{"formula": "Ba1 Mn2 Sb2", "sg": "I4/mmm", "xc": "PBEsol", "remark": "not the ground state", "lattice constant a [Å]": 4.442, "length of lattice vector c [Å]": 12.53, "crystallographic density D_x [g/cm3]": 6.594, "average nearest-neighbor distance [Å]": 2.830, "minimum first-shell distance around Mn [Å]": 2.646, "longest Mn–neighbour distance in the first coordination sphere [Å]": 2.646, "experiment": "a = 4.397, c = 14.33 Å (tetragonal ThCr2Si2-type, single crystal, 300 K, single-crystal XRD)"}
{"formula": "HfZrSn2S8", "sg": "P3m1", "case": "-0.8% biaxial strain in the (0001) plane", "xc": "PBE+D3(BJ)", "lattice constant a [Å]": 3.614, "length of lattice vector c [Å]": 23.40, "crystallographic density D_x [g/cm3]": 4.791, "average nearest-neighbor distance [Å]": 2.556, "minimum first-shell distance around Hf [Å]": 2.539, "longest Hf–neighbour distance in the first coordination sphere [Å]": 2.540}
{"formula": "As1 Mn1 Pt1", "sg": "P-62m", "case": "ferromagnetic order", "xc": "PBE", "lattice constant a [Å]": 6.668, "length of lattice vector c [Å]": 3.806, "crystallographic density D_x [g/cm3]": 11.05, "average nearest-neighbor distance [Å]": 2.557}
{"formula": "Al2 N1 P1", "sg": "P3m1", "case": "-1.2% uniaxial strain parallel to [1-100]", "xc": "PBE", "lattice constant a [Å]": 3.460, "length of lattice vector c [Å]": 5.802, "crystallographic density D_x [g/cm3]": 2.710, "average nearest-neighbor distance [Å]": 2.031, "minimum first-shell distance around P [Å]": 2.255, "longest P–neighbour distance in the first coordination sphere [Å]": 2.370}
{"formula": "Ca2 F14 Ni3 Sr2", "sg": "P-62m", "xc": "PBE+U", "lattice constant a [Å]": 6.764, "length of lattice vector c [Å]": 6.971}
{"formula": "GaB3As2Sb2", "sg": "P3m1", "case": "at 12 GPa", "xc": "PBEsol", "lattice constant a [Å]": 3.540, "length of lattice vector c [Å]": 11.94, "crystallographic density D_x [g/cm3]": 6.349, "average nearest-neighbor distance [Å]": 2.110, "minimum first-shell distance around Ga [Å]": 2.302, "longest Ga–neighbour distance in the first coordination sphere [Å]": 2.513}
{"formula": "PbSi3CGe3", "sg": "Pmm2", "case": "+2% biaxial strain in the (100) plane", "xc": "PBEsol", "lattice constant a [Å]": 3.565, "b-axis lattice constant [Å]": 8.144, "length of lattice vector c [Å]": 5.505, "crystallographic density D_x [g/cm3]": 5.417, "average nearest-neighbor distance [Å]": 2.243, "minimum first-shell distance around C [Å]": 1.958}
{"formula": "Ag4 B1 Cl1 N2", "sg": "P4/mmm", "xc": "PBEsol", "lattice constant a [Å]": 4.401, "length of lattice vector c [Å]": 6.395, "crystallographic density D_x [g/cm3]": 6.781, "average nearest-neighbor distance [Å]": 1.992}
{"formula": "Cd1 Ge1 In2 O6", "sg": "P-6m2", "xc": "PBE", "lattice constant a [Å]": 3.527, "length of lattice vector c [Å]": 12.74, "crystallographic density D_x [g/cm3]": 6.181, "average nearest-neighbor distance [Å]": 2.016}
{"formula": "TiVO4", "sg": "Cm", "xc": "PBE", "lattice constant a [Å]": 12.12, "b-axis lattice constant [Å]": 3.750, "length of lattice vector c [Å]": 6.539, "crystallographic density D_x [g/cm3]": 3.798, "average nearest-neighbor distance [Å]": 1.833, "β angle of the conventional unit cell [deg]": 106.7}
{"formula": "Co1 Mn2 O3", "sg": "Immm", "case": "-1.6% (001) biaxial strain", "xc": "PBEsol", "lattice constant a [Å]": 2.990, "b-axis lattice constant [Å]": 4.221, "length of lattice vector c [Å]": 9.103, "crystallographic density D_x [g/cm3]": 6.269, "average nearest-neighbor distance [Å]": 2.106, "minimum first-shell distance around Mn [Å]": 2.101}
{"formula": "In4 S1 Se2 Te1", "sg": "P3m1", "xc": "PBE+D3(BJ)", "lattice constant a [Å]": 4.070, "length of lattice vector c [Å]": 16.78, "crystallographic density D_x [g/cm3]": 5.360, "average nearest-neighbor distance [Å]": 2.680}
{"formula": "SrCu2O3", "sg": "Cmmm", "xc": "PBE", "lattice constant a [Å]": 3.981, "b-axis lattice constant [Å]": 11.58, "crystallographic density D_x [g/cm3]": 5.328, "average nearest-neighbor distance [Å]": 2.033, "minimum first-shell distance around Cu [Å]": 1.908, "longest Cu–neighbour distance in the first coordination sphere [Å]": 1.991, "experiment": "a = 3.931, b = 11.563, c = 3.493 Å (powder, diffraction, on the paper's own axes)"}
{"formula": "C5 Ta4", "sg": "I4/m", "case": "-2% (001) biaxial strain", "xc": "PBE", "lattice constant a [Å]": 6.909, "length of lattice vector c [Å]": 4.430, "crystallographic density D_x [g/cm3]": 12.31, "average nearest-neighbor distance [Å]": 2.132, "minimum first-shell distance around C [Å]": 2.128, "longest C–neighbour distance in the first coordination sphere [Å]": 2.216}
{"formula": "Ge2 Sc2 Te5", "sg": "P-3m1", "case": "-2.4% (0001) biaxial strain", "xc": "rev-vdW-DF2", "lattice constant a [Å]": 4.069, "length of lattice vector c [Å]": 17.35, "crystallographic density D_x [g/cm3]": 5.829, "average nearest-neighbor distance [Å]": 2.894, "minimum first-shell distance around Sc [Å]": 2.825, "longest Sc–neighbour distance in the first coordination sphere [Å]": 3.039}
{"formula": "Ga1 In1 S6 Sc2", "sg": "Cm", "case": "-1% (001) biaxial strain", "xc": "PBEsol", "lattice constant a [Å]": 12.95, "b-axis lattice constant [Å]": 3.708, "length of lattice vector c [Å]": 9.096, "crystallographic density D_x [g/cm3]": 3.719, "average nearest-neighbor distance [Å]": 2.392, "minimum first-shell distance around In [Å]": 2.424}